When Y5Pb3 [P63/mcm] is calculated with optB86b-vdW, the volume per atom is 28.8 Å³/atom.
We ran BLYP on LaRu₄P₁₂ [Im3̄, No. 204] and found that its c33 is 249 GPa, its c44 is 95.2 GPa and its c66 is 95.2 GPa.
We ran vdW-DF3-opt2 on ReCl₃ [R3̄m, No. 166] and found that its ΔH_f is -0.85 eV per atom. Experimentally, it has a formation enthalpy of -263.6 kJ/mol (hexagonal, 298 K).
We ran vdW-DF3-opt2 on NaNO2 [Imm2] and found that its K_0 is 30 GPa. When NaNO2 (Imm2) is measured, the bulk modulus is 21.9 GPa (single crystal, diamond-anvil single-crystal XRD).
We ran r2SCAN+D4 on orthorhombic ZnSb [Pbca] and found that its a is 6.188 Å, its b-axis length is 7.694 Å and its lattice parameter c is 8.096 Å. Experimentally, it has a = 6.205, b = 7.746, c = 8.103 Å (orthorhombic ZnSb, 300 K, powder XRD, on the paper's own axes).
When BaSm₂Ti₄O₁₂ [Pm, No. 6] is calculated with r2SCANh (remark: 4f levels left out), the calculated band gap is 3.54 eV.
When zinc-blende CuCl [F4̄3m, No. 216] is calculated with revPBE+D3, the c33 is 61.0 GPa, the c44 is 8.5 GPa and the c66 is 8.5 GPa. When CuCl (F-43m) is measured, the C44 is 15.7 GPa (cubic ZnS structure).
When Ca3Fe2Si3O12 [Ia-3d] is calculated with rVV10, the modulus of elasticity in shear (isotropic) is 77.0 GPa, the isotropic Young's modulus is 195 GPa, the Poisson's ratio of a randomly oriented polycrystal is 0.269, the c11 is 253 GPa, the c12 is 85.3 GPa and the c13 is 85.3 GPa. Experiment gives it a shear modulus of 90 GPa (andradite garnet), a C11 of 289 GPa (andradite, garnet, single crystal, 298 K, 96 mol% andradite) and a C12 of 92 GPa (andradite, garnet, single crystal, 298 K, 96 mol% andradite).
We ran vdW-DF3-opt2 on spinel Na₂MoO₄ and found that its a is 9.087 Å. As measured, Na2MoO4 (Fd-3m) has a = 9.109 Å (298 K, diffraction).
When MnP-type NiSi [Pnma, No. 62] is calculated with DFT (PBEsol), the c33 is 248 GPa, the c44 is 117 GPa and the c66 is 141 GPa.
We ran QSGW on B1 NaF (based on the r2SCAN crystal structure) and found that its calculated E_g^dir is 14.29 eV. In the lab, NaF (Fm-3m) shows a band gap of 11.5 eV (approximate value).
We ran revPBE+D3 on W [Im-3m] and found that its longitudinal elastic wave velocity is 5.31 km s⁻¹, its S-wave velocity V_S is 2.93 km s⁻¹ and its Θ_D is 389 K. When it is measured, the longitudinal speed of sound is 5320 m/s, or 5.32 km/s (293 K), the transverse speed of sound is 2887 m/s (293 K, annealed) and the Debye temperature is 310 K (bcc, 298 K).